Calculated properties

At the r²SCAN+D4 level, cubic diamond (carbon) (uniaxial strain ∥ [111]: +2.4%) shows a volume of 5.7 Å³ per atom. In the lab, unstrained C (Fd-3m) shows a volume of 5.67 Å³/atom (313 K, diffraction).

According to r2SCAN, Li2La4Pd3Pt3 in I4/mmm has a volume of 21.1 Å³ per atom.

According to r²SCAN+rVV10, manganese gallate in P-3m1 (remark: not the ground state) has a volume of 11.3 Å³ per atom.

At the PET-MAD-S 1.6+D3(BJ) (machine-learned potential) level, ZnBeSe2 in I-42d shows a volume of 19.4 Å³ per atom.

According to SevenNet-0 (machine-learned potential), YInSe3 in R3c has a volume of 28.3 Å³ per atom.

According to HSE06, rock-salt CdS in Fm-3m has a volume of 20.3 Å³ per atom. Measurements on CdS (F-43m) find a volume of 24.81 Å³/atom (diffraction).

According to PET-OMat-S (machine-learned potential), bcc tantalum (uniaxial strain ∥ [111]: +2.4%) has a volume of 18.4 Å³ per atom. Experiment gives unstrained Ta (Im-3m) a volume of 18.01 Å³/atom (diffraction).

At the PBEsol level, wolframite nickel tungstate ((010) biaxial strain, ε = -0.75%) (remark: not the ground state) shows a volume of 10.3 Å³ per atom. Experiment gives unstrained NiWO4 (P2/c) a volume of 10.65 Å³/atom (diffraction).

According to HISS, AlB4N4P in R3m has a volume of 7.7 Å³ per atom.

According to WC, Y2AsN in P4/mmm (under an applied pressure of 5 GPa) has a volume of 18.5 Å³ per atom.

At the PBEsol level, LaGaCO in R-3m shows a volume of 15.3 Å³ per atom.

At the r2SCAN level, V3Re in Cmmm shows a volume of 13.5 Å³ per atom.

According to HSE06, WZ indium phosphide (uniaxial strain ∥ [1-100]: +0.75%) has a volume of 25.7 Å³ per atom. Experimentally, unstrained InP (F-43m) has a volume of 25.03 Å³/atom (diffraction).

At the BEEF-vdW level, ScCuRhSi2 in F222 shows a volume of 15.3 Å³ per atom.

According to MS1, Pd3Au in I4/mmm (under an applied pressure of 4 GPa) has a volume of 14.9 Å³ per atom.

According to MACE-MPA-0 (machine-learned potential), ZrCoCuZn in F-43m has a volume of 14.5 Å³ per atom.